Simulation summary

K2Hg(CN)4 [Fd-3m]
functional: vdW-DF3-opt2
volume: 23.5 Å³/atom
experiment: volume 23.61 Å³/atom (diffraction)